When the (20-1) SbB3O6 surface in C2 is calculated with r²SCAN, the E_vac − E_VBM is 7.8 eV.
When Cr2Si2O7 in C2/m is calculated with r²SCAN, the average volume per atom is 10 Å^3/atom.
When the (100) surface of HfZrP in Pnnm is calculated with the study of adsorption in HSE06 (starting from r2SCAN's structures), the HSE06 ΔE_ads(H) is -1.347 eV.
We ran r²SCAN on Ga2Pt3Tm in P6_3/mmc and found that its bulk modulus B is 162 GPa.
We ran LDA on the (10-11) Ga4Nb5 surface in P6_3/mcm and found that its γ_surf is 2.4 J m⁻².
We ran r²SCAN on GaLa3O6 in Cmc2_1 and found that its average volume per atom is 16 Å^3/atom.
We ran r2SCAN+rVV10 on In2Li2SiS6 in Cc and found that its average volume per atom is 22 Å^3/atom. Experiment gives In2Li2SiS6 (Cc) a volume of 21.87 Å³/atom (296 K, diffraction).
When Ni5Zn in Cmmm is calculated with r²SCAN, the ΔH_f is -0.1 eV per atom.
When V2Ti2C3 in R-3m (rich: C) is calculated with r²SCAN, the surface energy of the most stable facet and termination in the C-rich limit is 2.09 J m⁻² and the C-rich-limit work function ϕ of the energetically favoured termination of the easiest-to-form face is 4.38 eV.
When Mn6UGe6 in P6/mmm is calculated with r²SCAN, the ΔH_f is -0.2 eV per atom.
When HfSc2N3 in Immm is calculated with r²SCAN, the ΔH_f is -2.2 eV per atom.
We ran r²SCAN on Zr3O3N2 in Cmcm and found that its average volume per atom is 14 Å^3/atom.
We ran r²SCAN on Zn4Cu2Sr9O14 in C2/m and found that its bulk modulus B is 93 GPa.
When FeLiK2O3 in Cmme is calculated with r2SCAN+U, the G is 24 GPa and the elastic modulus (E) is 63 GPa.
We ran r2SCAN+rVV10 on the (20-1) surface of Ca5ZnO6 in C2 and found that its γ_surf is 0.9 J m⁻².
We ran r2SCAN+U on a neutral oxygen vacancy in AlFeLi2O4 in C222_1 (μ_O at the O-rich limit) and found that its E_f is 5.5 eV.